{"compound": "Ga3B2P5", "space_group": "Imm2", "method": "r2SCAN", "volume [A^3/atom]": 16}
{"compound": "BeHg6Te7", "space_group": "R3m", "method": "r2SCAN", "volume [A^3/atom]": 34}
{"compound": "Mo3Cu", "space_group": "Immm", "method": "r2SCAN+SOC", "volume [A^3/atom]": 15}
{"compound": "Cu3AsS4", "space_group": "P-43m", "system": "-1% uniaxial strain along [110]", "method": "OFR2", "volume [A^3/atom]": 18, "experiment": "unstrained Cu3AsS4 (Pmn21): volume = 18.37 Å³/atom (diffraction)"}